Computed values

monoclinic Ga$_2$In$_3$Sc$_3$N$_8$ (P2/m, monoclinic), -1.2% biaxial strain in the (010) plane | GGA-PBEsol (remark: without LO-TO splitting) | top zone-centre optical mode: 642 cm⁻¹
trigonal Cd$_2$MgSTe$_2$ (P3m1, trigonal) | GGA-PBEsol | formation energy: -0.63 eV atom⁻¹
trigonal NbTa$_4$MoC$_6$ (P3m1, trigonal) | rMS-RPBEl | cell volume per atom: 11.0 Å^3/atom
trigonal Zn$_2$Cd$_4$Se$_5$Te (P3m1, trigonal), at 1 GPa | r²SCAN (remark: without LO-TO splitting) | top zone-centre optical mode: 228 cm⁻¹
orthorhombic Na$_2$SICl$_3$Br$_2$ (Fmm2, orthorhombic) | DFT-LDA (remark: doubtful: it relaxed to a cell whose proportions differ from the given one's by over 8%) | cell volume per atom: 26.2 Å^3/atom
rhombohedral PbP (R3m, rhombohedral) | v2-sregTM | density of states within about 0.2 eV of the Fermi energy: 0.212 states/eV per atom | ⟨v$_F$⟩: 5.561 10⁵ m/s
LaW2Al4 (I4/mmm) | GGA-PBEsol | density of states within about 0.2 eV of the Fermi energy: 0.525 states/eV per atom | Hill shear modulus: 83.14 GPa | E$_{Hill}$: 208.5 GPa | C11: 245.7 GPa | C12: 101.7 GPa | C13: 64.72 GPa
wurtzite magnesium telluride, at 2 GPa | mBEEF | cell volume per atom: 32.2 Å^3/atom; vs measured: MgTe (P63mc) at ambient pressure: volume = 33.00 Å³/atom (diffraction)